Compound & Space group & Case & Functional & Remark & Result & measured \\
\hline
Ba2SrAl2SnO9 & P-3m1, trigonal & - & DFT-r2SCAN & - & unit cell dimension a 5.598 Å; unit-cell parameter c 6.847 Å; mass density 6.068 g/cm^3; mean nearest-neighbour distance 2.105 Å; shortest O–neighbor distance in the first coordination shell 1.923 Å; d_max from O to its first coordination shell 2.066 Å & - \\
W3MoS8 & Imm2, orthorhombic & external pressure of 8 GPa & r²SCAN+rVV10 & - & reciprocal of the direction-averaged inverse hole effective mass 0.517 m₀ & - \\
InAl3B2N6 & P3m1, trigonal & external pressure of 10 GPa & DFT-PBEsol & - & electron band mass 0.75 m₀ & - \\
cubic LaAlO3 & Pm-3m, cubic & - & DFT-HSE06 & - & calculated lowest direct band-gap energy E_dir 5.054 eV; median ħω of optical transitions 11.07 eV & LaAlO3 (R-3c): band gap 5.6 eV (single crystal, optical measurement) \\
COSe & R3m, rhombohedral & - & r²SCAN+D3(BJ) & - & K0 7 GPa & - \\
Ge5Si5C4 & R3m, rhombohedral & external pressure of 6 GPa & DFT-r2SCAN & - & unit cell dimension a 3.347 Å; unit-cell parameter c 62.42 Å; mass density 4.537 g/cm^3; mean nearest-neighbour distance 2.012 Å; shortest Ge–neighbor distance in the first coordination shell 1.956 Å; d_max from Ge to its first coordination shell 2.342 Å & - \\
CsLiZrF6 & P-31c, trigonal & - & PET-MAD-S 1.6+D3(BJ) (machine-learned potential) & - & polycrystalline shear modulus in the Voigt-Reuss-Hill approximation 11.38 GPa; isotropic Young's modulus in the Voigt–Reuss–Hill (VRH) scheme 30.12 GPa; highest Γ-point phonon frequency of the simulation cell 602.8 cm-1; ΔE vs. P312 order -0.123 meV per atom; isotropic Poisson ratio (VRH) 0.323; isotropic aggregate VP 3.530 km s⁻¹ & - \\
FeNi7B4 & Cmm2, orthorhombic & - & PBEsol+DMFT & - & largest screened d-shell local moment in the paramagnetic phase 0.997 μB; maximum short-time (τ = 0) d-shell moment 1.968 μB; mass enhancement factor 1.743 & - \\
AgAlTe2 & I-42d, tetragonal & +1.5% equibiaxial strain in (100) & PET-MAD-S 1.6+D3(BJ) (machine-learned potential) & - & V/N 30.4 Å^3/atom & unstrained AgAlTe2 (I-42d): volume 29.31 Å³/atom (diffraction) \\
CsCl-type CsBr & Pm-3m, cubic & - & EV93 & - & electron band mass 0.35 m₀ & - \\
MnFe3Pd3Ni & Pmm2, orthorhombic & +0.8% equibiaxial strain in (001) & DFT-PBEsol & - & magnetization M 1.72 Bohr magnetons per atom & - \\
YSn2 & I4_1/amd, tetragonal & - & DFT-r2SCAN & - & mean density of states in a window of roughly ±0.2 eV centred on EF 0.458 states/eV per atom & - \\
Al3N2P & Cmc21 & on the lattice of Ga3N2P & evGW0@PBEsol & - & calculated lowest direct band-gap energy E_dir 3.952 eV & - \\
Ag3AlB8 & P6/mmm & - & SG4 & - & formation enthalpy 0.32 eV/atom & - \\
IrSnTe4 & P2/m, monoclinic & - & DFT (LDA) & - & mean density of states in a window of roughly ±0.2 eV centred on EF 0.370 states/eV per atom & - \\
SrGa2O4 & Pnma, orthorhombic & - & MN12-SX & - & calculated band gap 4.91 eV & SrGa2O4 (phase not stated): optical gap 4.7 eV (optical absorption) \\
K2Hf2O5 & C2/m, monoclinic & - & DFT-PBEsol & - & lowest photon energy hν with α ≥ 10 μm⁻¹ 5.288 eV; reflectivity at 589 nm 8.721 %; RI at 589 nm 1.838; imaginary refractive index (589 nm) 0.000; RI at 193 nm 2.460 & - \\
SnGeSe2 & Pmn2_1, orthorhombic & - & DFT-r2SCAN & - & calculated lowest direct band-gap energy E_dir 1.132 eV & - \\
Na2MoOCl5 & I4mm, tetragonal & - & DFT-PBEsol & - & calculated band gap 0.47 eV & - \\
Cu2Se3 & Cmcm, orthorhombic & - & DFT-r2SCAN & - & mean density of states in a window of roughly ±0.2 eV centred on EF 0.490 states/eV per atom & - \\
ilmenite-type ZnSnO3 & R-3, rhombohedral & - & DFT-HSE06 & - & calculated lowest direct band-gap energy E_dir 3.448 eV & optical gap 3.7 eV (at an unstated temperature, by optical absorption) \\
Sc6Bi2SbTe3 & C2/m, monoclinic & - & DFT-r2SCAN & - & V/N 26.1 Å^3/atom & - \\
Ti5Cu3Pt2 & P3m1, trigonal & - & mBEEF & - & mean density of states in a window of roughly ±0.2 eV centred on EF 0.817 states/eV per atom & - \\
CoPt3 & P4/nmm, tetragonal & - & DFT-r2SCAN & doubtful & formation enthalpy -0.04 eV/atom & - \\
Mg2ZnS2Te & P3m1, trigonal & - & DFT-HSE06 & - & calculated band gap 0.00 eV & - \\
La2TeS & R-3m, rhombohedral & - & PBEsol+U & - & mean density of states in a window of roughly ±0.2 eV centred on EF 0.390 states/eV per atom; mean Fermi velocity ⟨vF⟩ 3.840 10⁵ m/s & - \\
InCrO2 & C2/m, monoclinic & -1.5% equibiaxial strain in (010) & DFT-r2SCAN & - & mean density of states in a window of roughly ±0.4 eV centred on EF 0.044 states/eV per atom; maximum spin magnetic moment on a single atom 2.821 μB; ΔE vs. the undeformed cell 7.182 meV per atom; mean in-plane normal stress in the tension-positive convention -5.954 GPa & - \\
BaPbSc4O8 & F-43m, cubic & - & DFT-r2SCAN & - & electron band mass 1.03 m₀ & - \\
W2PtCo2Si4 & P3m1, trigonal & - & DFT-PBEsol & - & K0 214 GPa & - \\
Cd6S5Te & R3, rhombohedral & - & DFT-HSE06 & - & calculated lowest direct band-gap energy E_dir 1.897 eV & - \\
Pb2BeSnTe4 & P2/m & - & SevenNet-l3i5 (machine-learned potential) & - & lowest zone-centre optic mode frequency (negative when imaginary) -220.4 cm-1 & - \\
CaWO4 & I4_1/a, tetragonal & under uniaxial strain of +3% in the [001] direction, other dimensions fixed & DFT-r2SCAN & - & mean nearest-neighbour distance 1.913 Å; shortest O–neighbor distance in the first coordination shell 1.800 Å; d_max from O to its first coordination shell 1.800 Å & - \\